{"formula": "MoAl", "sg": "C2/m", "xc": "optPBE-vdW", "atomic volume [Å3/atom]": 16}
{"formula": "Ni3Pt5Co2", "sg": "C2/m", "case": "+1.6% biaxial strain in the (001) plane", "xc": "PBEsol+DMFT", "maximum PM-phase persistent d-shell moment [μ_B]": 1.443, "maximum equal-time d-shell moment [μ_B]": 1.858, "effective mass enhancement": 2.401}
{"formula": "MgPbSn2Se4", "sg": "P2/m", "case": "+1.8% shear strain between [100] and [010]", "xc": "DFT (LDA)", "calculated Eg [eV]": 0.0}
{"formula": "HgFe8", "sg": "I4/mmm", "xc": "PET-OMat-S (machine-learned potential)", "remark": "without LO-TO splitting", "highest Γ-point phonon frequency [1/cm]": 308}
{"formula": "TiPt", "sg": "R-3m", "xc": "DFT-HSE06", "remark": "doubtful: it includes the strain energy of another functional's geometry", "E − E(Pmma) [meV per atom]": 400.5}
{"formula": "CoCu4Al5", "sg": "C2/m", "xc": "MACE-MPA-0 (machine-learned potential)", "compression modulus [GPa]": 125}
{"formula": "Al5CuAg2", "sg": "Cmmm", "case": "-1.5% biaxial strain in the (010) plane", "xc": "DFT-r2SCAN", "largest Al–ligand distance in the first coordination shell [Å]": 2.876, "out-of-plane strain normal to (010) [%]": 1.029}
{"formula": "MnLaSbO6", "sg": "P312", "case": "-2% biaxial strain in the (0001) plane", "xc": "rVV10+U", "calculated Eg [eV]": 2.2}
{"formula": "3R-InCuO2", "case": "-1% uniaxial strain along [1-100]", "xc": "DFT-PBEsol", "calculated direct band gap [eV]": 0.691}
{"formula": "Ge4Si7C", "sg": "P3m1", "case": "-0.75% biaxial strain in the (0001) plane", "xc": "HISS", "calculated direct band gap [eV]": 0.266, "E_strained − E_unstrained [meV per atom]": 1.576, "⟨σ∥⟩ (tension positive) [GPa]": -1.800}
{"formula": "AlPdZrLi", "sg": "P-43m", "xc": "AM05", "remark": "doubtful: it includes the strain energy of another functional's geometry", "E_form [eV/atom]": -0.5}
{"formula": "C14H4S12", "sg": "P-1", "case": "at 4 GPa", "xc": "CHGNet 0.3.0+D3(BJ) (machine-learned potential)", "remark": "without LO-TO splitting", "highest Γ-point phonon frequency [1/cm]": 3191}
{"formula": "Al2SrCa2As4", "sg": "C2/m", "xc": "PET-MAD-S 1.6 (machine-learned potential)", "atomic volume [Å3/atom]": 25}
{"formula": "LuSiO", "sg": "R-3m", "xc": "DFT-PBEsol", "hole effective mass mh* harmonically averaged over directions [m₀]": 0.543}
{"formula": "BrI", "sg": "Cmcm", "case": "-3% biaxial strain in the (001) plane, other dimensions held", "xc": "DFT (LDA)", "remark": "doubtful", "hole effective mass mh* harmonically averaged over directions [m₀]": 1.544}
{"formula": "YAu2Cu3O6", "sg": "C2/m", "xc": "DFT-r2SCAN", "E_form [eV/atom]": -1.0}
{"formula": "AgNi3Fe", "sg": "Cmcm", "xc": "PET-OMat-S (machine-learned potential)", "lowest zone-center optical phonon frequency (negative if imaginary) [1/cm]": 98.93}
{"formula": "RbCl2", "sg": "I4/mmm", "case": "-1.5% biaxial strain in the (110) plane", "xc": "DFT-HSE06", "electron band mass [m₀]": 1.41}
{"formula": "Sn5GePb4", "sg": "Cm", "xc": "DFT-PBEsol", "atomic volume [Å3/atom]": 36}
{"formula": "L12 SnNi3", "sg": "Pm-3m", "xc": "TM", "atomic volume [Å3/atom]": 12, "measured": "volume = 13.03 Å³/atom (diffraction)"}
{"formula": "GaAl3Ca2B4O14", "sg": "R3", "xc": "DFT-r2SCAN", "E_form [eV/atom]": -3.0}
{"formula": "WCdN2", "sg": "P63/mmc", "case": "on the lattice of ZnWN2", "xc": "DFT-PBEsol", "Debye temperature (elastic) [K]": 538.2}
{"formula": "C9H5N", "sg": "P-1", "case": "+1.5% biaxial strain in the (001) plane, other dimensions held", "xc": "AK13", "remark": "doubtful: a control may not isolate what it is meant to, or may not be quite as described", "hole effective mass mh* harmonically averaged over directions [m₀]": 6.288}
{"formula": "Au2Sc3Si4", "sg": "C2/m", "xc": "SevenNet-l3i5 (machine-learned potential)", "atomic volume [Å3/atom]": 18}